We ran r2SCAN, of the electrons alone, at long wavelengths on SrAl2Si2O8 (space group P-3, trigonal) and found that its optical index n is 1.573 and its optical birefringence is 0.007. In the lab, SrAl2Si2O8 (phase not stated) shows a refractive index of 1.582 (at 589 nm, middle principal value). When KAg2SbS4 (space group I-42m, tetragonal) is calculated with DFT-HSE06, the calculated energy gap is 1.27 eV. We ran DFT-r2SCAN on monoclinic NaSbS2 (space group C2/c) and found that its minimum eigenvalue of the hole effective-mass tensor is 0.28 mₑ, its hole effective mass in the heaviest direction is 0.90 mₑ, its m*_DOS,h is 0.43 mₑ, its VB1–VB2 splitting at the VBM is 0.84 eV, its smallest energy separation to the next band among states near the valence band maximum is 0.77 eV and its depth of the highest opposite-spin valence state below the valence band maximum is 0.00 eV. We ran r2SCAN+U on NaAg2CoF6 (space group Fm-3m) and found that its high-frequency dielectric constant ε_∞ is 2.81, its lowest optical phonon frequency at Γ is -129 1/cm and its ω_max(Γ) with LO–TO splitting is 655 1/cm. When LiSbTe2 (space group R-3m, rhombohedral) is calculated with HSE06+D3, the V/N is 25.9 Å^3/atom. We ran perturbation theory for the dielectric response (r2SCAN) on NbOBr2 (space group C2, monoclinic) and found that its electronic dielectric constant used for the polaron calculation is 5.43. We ran r2SCAN+rVV10 on TlSn2I5 (space group I4/mcm, tetragonal) and found that its VB1–VB2 splitting at the VBM is 0.19 eV, its closest approach in energy of the next band to the lowest conduction band in the vicinity of the CBM is 0.65 eV and its smallest energy separation to the next band among states near the valence band maximum is 0.00 eV. When Rb2KTbF6 (space group R3, rhombohedral) is calculated with DFT-PBEsol, the E_f is -3.31 eV atom⁻¹. We ran r2SCAN+rVV10 on PdGa5 (space group I4/mcm, tetragonal) and found that its net spin moment is 0.00 μB per atom. We ran DFT-HSE06 on Ca2YAgSe4 (space group Cmmm, orthorhombic) and found that its calculated direct gap E_g^dir is 2.94 eV. When Rb2CaSnF6 (space group R-3) is calculated with a symmetry test for piezoelectricity, the max. harvester FoM e31,f²/ε is 0.0 GPa, the piezoelectric d coefficient for hydrostatic loading is 0.0 pC/N, the max. piezoelectric shear coefficient d_shear is 0.0 pC/N and the max. thickness-shear k² is 0.0 %. We ran r2SCAN+U on wolframite-type NiMoO4 and found that its maximum local magnetic moment is 1.69 μB, its saturation magnetization is 0.00 T and its FM stabilisation energy against the most favourable competing order is -10 meV per magnetic atom. Experiment gives NiMoO4 (C2/m) an ordered moment of 1.62 μB (for Ni, 1.5 K, neutron powder diffraction).